tetragonal Hf3ZrO8 in I-42m, -1% uniaxial deformation along [001] | PBEsol | calculated lowest direct band-gap energy E_dir 4.340 eV
cubic Sr2HfSnO6 in Fm-3m | GW (G₀W₀@PBE) | calculated lowest direct band-gap energy E_dir 5.720 eV
trigonal Zn2SeTe in P3m1, -1% isotropic strain within the (11-20) plane | HSE06 | calculated lowest direct band-gap energy E_dir 1.260 eV; vs measured: unstrained ZnSe0.5Te0.5 (alloy, F-43m): band gap = 2.12 eV
tetragonal CaSe2 in I4/mmm, +3% uniaxial deformation along [001] | GW (G₀W₀@PBE) | calculated lowest direct band-gap energy E_dir 1.340 eV
SrAl2ZrO6 in P4/mmm, at 6 GPa | HSE06@PBE | calculated lowest direct band-gap energy E_dir 4.359 eV
orthorhombic AlTaO4 in Cmmm | WC | calculated lowest direct band-gap energy E_dir 1.845 eV
hexagonal InGaO3 in P63/mmc, -4.5% biaxial strain in the (11-20) plane, other dimensions held | HSE06@PBE | calculated lowest direct band-gap energy E_dir 4.502 eV; vs measured: unstrained InGaO3 (β-Ga2O3 type, C2/m): band gap = 3.3 eV (approximate)
trigonal ScAl3O6 in P-3m1, -2% isotropic strain within the (0001) plane | GW (G₀W₀@PBE) | calculated lowest direct band-gap energy E_dir 6.845 eV
trigonal ScGe2SbTe5 in P3m1 | HSEsol | calculated lowest direct band-gap energy E_dir 0.664 eV
GeS, nanosheet | rSCAN (remark: doubtful: it relaxed to a cell whose proportions differ from the given one's by over 8%) | calculated lowest direct band-gap energy E_dir 1.981 eV
trigonal HfSi7C8 in P3m1 | GLLB-SC | calculated lowest direct band-gap energy E_dir 1.986 eV
trigonal InAl2As3 in P3m1 | WC | calculated lowest direct band-gap energy E_dir 0.548 eV
rhombohedral Al2AsBi in R3m, using the Al2AsSb cell parameters | PBEsol0 | calculated lowest direct band-gap energy E_dir 0.951 eV
trigonal ZrSnS4 in P-3m1 | optB88-vdW | calculated lowest direct band-gap energy E_dir 1.391 eV
SnSSe, nanosheet, -1.5% in-plane uniaxial strain perpendicular to the shortest lattice vector | PBE | calculated lowest direct band-gap energy E_dir 1.379 eV
corundum-type In2O3 in R-3c | HSE06 | calculated lowest direct band-gap energy E_dir 2.474 eV; vs measured: In2O3 (Ia-3): band gap = 2.7 eV
willemite-II Si3N4 in I-43d, +1% biaxial strain in the (001) plane | PBE0@PBE | calculated lowest direct band-gap energy E_dir 6.386 eV; vs measured: unstrained Si3N4 (Fd-3m): band gap = 5.05 eV
chalcopyrite CuAlS2 | PW91 | calculated lowest direct band-gap energy E_dir 1.651 eV; vs measured: band gap = 3.5 eV (chalcopyrite)
Ti3Si3N8 in P-6 | PBEsol | calculated lowest direct band-gap energy E_dir 2.126 eV
monoclinic GaAl2P3 in Cm, +3% uniaxial deformation along [001] | PBE | calculated lowest direct band-gap energy E_dir 1.756 eV
rhombohedral MgTiNi2Bi2 in R3m, +1% isotropic strain within the (0001) plane | PBE (remark: doubtful: the gap is so narrow that the bands may be crossed or inverted) | calculated lowest direct band-gap energy E_dir 0.473 eV
MgSnO2 in P4mm, at 4 GPa | PBE0@PBE | calculated lowest direct band-gap energy E_dir 3.108 eV
monoclinic SnGe2Se3 in Cm, shear strain of +4.5% between the [001] and [010] directions | PBEsol (remark: doubtful: the gap is so narrow that the bands may be crossed or inverted) | calculated lowest direct band-gap energy E_dir 0.178 eV
Al2NP in R3m, +1.5% biaxial strain in the (0001) plane | PBEsol0 | calculated lowest direct band-gap energy E_dir 0.936 eV